Computed values

At the SCAN level, orthorhombic tridymite (SiO2) (C2221) shows a calculated smallest direct gap of 6.024 eV. As measured, SiO2 (P42/mnm) has an optical gap of 8.75 eV (single crystal, 290 K, optical absorption threshold).

According to r²SCAN, a 2D sheet of Ga<sub>2</sub>SeTe (R3m, rhombohedral) (2 layers thick) has a calculated smallest direct gap of 1.379 eV. As measured, GaTe0.5Se0.5 (alloy, monoclinic, C2/m) has a band gap of 1.8 eV (nanostructure, photoluminescence).

At the PBEsol level, a (111) slab of beta-Mg<sub>2</sub>Si (7.3 Å slab) shows a calculated smallest direct gap of 1.286 eV. Measurements on bulk Mg2Si (Fm-3m) find a smallest direct gap of 2.17 eV.

According to PBEsol, the (11-20) surface of CdHgS2 (R3m) (8.3 Å film) has a calculated smallest direct gap of 1.134 eV.